When Ca4NiS6 (R-3c) is calculated with HSE, the unit-cell edge length a is 10.96 Å, the c lattice constant is 13.50 Å, the density is 2.922 g/cc, the ⟨d_NN⟩ is 2.507 Å and the mean separation ⟨d⟩ between calcium and its 6 closest neighbors is 2.839 Å.
We ran HSE on BaCaZnP2 (Cmc21) and found that its unit-cell edge length a is 4.226 Å, its b-axis lattice constant is 16.86 Å, its c lattice constant is 7.006 Å, its density is 4.053 g/cc, its ⟨d_NN⟩ is 2.713 Å and its minimum atomic pair distance r_min is 2.481 Å.
We ran GGA-PBEsol on beta-W and found that its unit-cell edge length a is 5.033 Å. As measured, it has a = 5.051 Å (β-W (A15)).
We ran r²SCAN on Li_Pd (site 2 of 5) in HfPd12In3 (No. 123) (substitution level 1/24) and found that its unit-cell edge length a is 4.000 Å, its c lattice constant is 15.90 Å, its ⟨d_NN⟩ (dopant site, 12-fold coordination) is 2.797 Å and its per-atom volume change ΔV/V_0 is -0.316 %.
When Ag_Cu in Nb5Cu4Si4 (No. 87) (substitution level 1/12) is calculated with r²SCAN, the unit-cell edge length a is 10.21 Å, the c lattice constant is 3.607 Å, the ⟨d_NN⟩ (dopant site, 12-fold coordination) is 2.713 Å and the per-atom volume change ΔV/V_0 is 1.137 %.
We ran r²SCAN on Ru_Cu in stannite-type Cu2HgSiTe4 (substitution level 1/8) and found that its unit-cell edge length a is 6.213 Å, its c lattice constant is 11.66 Å, its ⟨d_NN⟩ (dopant site, 4-fold coordination) is 2.544 Å and its per-atom volume change ΔV/V_0 is 0.392 %.
We ran r²SCAN on Hf substituting for Zr (next to 2 In and 10 Zr) in Zr5In (P-62m) (1 in 30) and found that its unit-cell edge length a is 5.544 Å, its c lattice constant is 5.179 Å, its ⟨d_NN⟩ (dopant site, 12-fold coordination) is 3.183 Å and its per-atom volume change ΔV/V_0 is -0.150 %.
When Tl_In in Ca2Au3InGa4 (No. 115) (substitution level 1/4) is calculated with r²SCAN, the unit-cell edge length a is 4.324 Å, the c lattice constant is 11.15 Å, the ⟨d_NN⟩ (dopant site, 8-fold coordination) is 2.922 Å and the per-atom volume change ΔV/V_0 is 0.430 %.
When K2Te3 (Pnma) is calculated with HSE, the unit-cell edge length a is 16.13 Å, the b-axis lattice constant is 10.26 Å and the c lattice constant is 4.731 Å. In the lab, it shows a = 15.938, b = 10.097, c = 4.686 Å (diffraction, on the paper's own axes).
We ran r²SCAN on Ga_In (site 1 of 2) in In4BSb5 (No. 8) (substitution level 1/12) and found that its unit-cell edge length a is 7.675 Å, its b-axis lattice constant is 22.25 Å, its c lattice constant is 4.404 Å, its ⟨d_NN⟩ (dopant site, 4-fold coordination) is 2.688 Å and its per-atom volume change ΔV/V_0 is -1.344 %.
We ran r²SCAN on Ga3Al5As7Sb (No. 8) and found that its unit-cell edge length a is 13.45 Å, its b-axis lattice constant is 4.060 Å and its c lattice constant is 14.05 Å.
We ran HSE on Au_Ag in Ag2HgSnS2Se2 (No. 5) (with 12.5% gold) and found that its unit-cell edge length a is 13.54 Å, its b-axis lattice constant is 5.837 Å, its c lattice constant is 5.940 Å, its ⟨d_NN⟩ (dopant site, 4-fold coordination) is 2.734 Å and its per-atom volume change ΔV/V_0 is -0.185 %.
When TiW7 (Im-3m) is calculated with r²SCAN, the unit-cell edge length a is 6.325 Å.
We ran r²SCAN on Ag_Ni (9-fold site) in Mg3TiNi4 (No. 123) (substitution level 1/16) and found that its unit-cell edge length a is 3.004 Å, its c lattice constant is 12.44 Å, its ⟨d_NN⟩ (dopant site, 9-fold coordination) is 2.745 Å and its per-atom volume change ΔV/V_0 is 1.878 %.
When Ge substituting for Ga (8-fold site) in MgCo4Ga3 (R-3m) (1 in 12) is calculated with r²SCAN, the unit-cell edge length a is 4.055 Å, the c lattice constant is 19.85 Å, the ⟨d_NN⟩ (dopant site, 8-fold coordination) is 2.419 Å and the per-atom volume change ΔV/V_0 is 0.038 %.
We ran r²SCAN on B substituting for In in zinc-blende InAs (F-43m) (12.5% B) and found that its unit-cell edge length a is 5.956 Å, its ⟨d_NN⟩ (dopant site, 4-fold coordination) is 2.247 Å and its per-atom volume change ΔV/V_0 is -7.298 %.
We ran r²SCAN on Cd2Zn4S5Se (No. 160) and found that its unit-cell edge length a is 3.931 Å and its c lattice constant is 58.90 Å.
We ran r²SCAN on Ge_Al (site 2 of 2) in Al2Te3 (No. 9) (substitution level 1/24) and found that its unit-cell edge length a is 7.324 Å, its b-axis lattice constant is 12.88 Å, its c lattice constant is 7.287 Å, its ⟨d_NN⟩ (dopant site, 4-fold coordination) is 2.768 Å and its per-atom volume change ΔV/V_0 is 0.302 %.
We ran r²SCAN on N_O in Ba2SrRuO6 (No. 148) (substitution level 1/24) (remark: not the ground state) and found that its unit-cell edge length a is 6.095 Å, its c lattice constant is 14.60 Å, its ⟨d_NN⟩ at the dopant site is 1.689 Å and its per-atom volume change ΔV/V_0 is 0.366 %.
When La3CrAl3Ge2 (P31m) is calculated with GGA-PBEsol, the unit-cell edge length a is 7.158 Å and the c lattice constant is 4.428 Å.
We ran r²SCAN on Ba substituting for Sr in SrGa2Te4 (Cccm) (1 in 4) and found that its unit-cell edge length a is 6.779 Å, its b-axis lattice constant is 11.88 Å, its c lattice constant is 11.94 Å, its ⟨d_NN⟩ (dopant site, 8-fold coordination) is 3.593 Å and its per-atom volume change ΔV/V_0 is 1.670 %.
We ran r2SCAN+rVV10 on TlSnCl3 (R-3) and found that its unit-cell edge length a is 8.171 Å and its c lattice constant is 16.22 Å.
When Ge substituting for P (site 1 of 2) in Mg2Sn2P3As (C2) (1 in 12) is calculated with r²SCAN, the unit-cell edge length a is 13.13 Å, the b-axis lattice constant is 5.969 Å, the c lattice constant is 5.958 Å, the ⟨d_NN⟩ (dopant site, 4-fold coordination) is 2.654 Å and the per-atom volume change ΔV/V_0 is 1.011 %.
When Cl_S in stannite Cu2ZnGeS4 (with 5% chlorine) is calculated with r²SCAN, the unit-cell edge length a is 5.306 Å, the c lattice constant is 10.68 Å, the ⟨d_NN⟩ (dopant site, 4-fold coordination) is 2.533 Å and the per-atom volume change ΔV/V_0 is 1.433 %.
When In6NP5 (No. 156) is calculated with r²SCAN, the unit-cell edge length a is 4.076 Å and the c lattice constant is 20.02 Å.
When Ge substituting for Si in γ-Y2Si2O7 (P21/c) (1 in 8) is calculated with HSE, the unit-cell edge length a is 4.738 Å, the b-axis lattice constant is 10.84 Å, the c lattice constant is 5.603 Å, the ⟨d_NN⟩ (dopant site, 4-fold coordination) is 1.736 Å and the per-atom volume change ΔV/V_0 is 0.903 %.
When InGa2N2As (No. 44) is calculated with r²SCAN, the unit-cell edge length a is 3.489 Å, the b-axis lattice constant is 3.629 Å, the c lattice constant is 15.13 Å, the density is 6.193 g/cc, the ⟨d_NN⟩ is 2.103 Å and the minimum atomic pair distance r_min is 2.001 Å.
When Ga_Ni (next to 8 Al, 5 Ni and 1 Ru) in RuCo2Ni3Al6 (No. 25) (substitution level 1/6) is calculated with r²SCAN, the unit-cell edge length a is 2.958 Å, the b-axis lattice constant is 5.796 Å, the c lattice constant is 8.543 Å, the ⟨d_NN⟩ (dopant site, 14-fold coordination) is 2.728 Å and the per-atom volume change ΔV/V_0 is 2.213 %.
We ran r²SCAN on Ca2La3Ir2 (No. 12) and found that its unit-cell edge length a is 12.90 Å, its b-axis lattice constant is 3.988 Å, its c lattice constant is 9.420 Å, its density is 6.878 g/cc, its ⟨d_NN⟩ is 2.952 Å and its β (conventional cell) is 118.6 degrees.
When Te_Se (site 2 of 4) in In3Ga5Se4S4 (No. 156) (substitution level 1/12) is calculated with r2SCAN+D3(BJ), the unit-cell edge length a is 3.770 Å, the ⟨d_NN⟩ (dopant site, 3-fold coordination) is 2.758 Å and the per-atom volume change ΔV/V_0 is 1.147 %.
When Sr_Rh in WRh3 (No. 194) (with 5.56% strontium) is calculated with r²SCAN, the unit-cell edge length a is 5.554 Å, the c lattice constant is 4.407 Å, the ⟨d_NN⟩ (dopant site, 12-fold coordination) is 2.866 Å and the per-atom volume change ΔV/V_0 is 4.428 %.
When Sr_Ba in BaPtZn (No. 194) (substitution level 1/8) is calculated with r²SCAN, the unit-cell edge length a is 4.419 Å, the c lattice constant is 9.137 Å, the ⟨d_NN⟩ (dopant site, 12-fold coordination) is 3.393 Å and the per-atom volume change ΔV/V_0 is -1.209 %.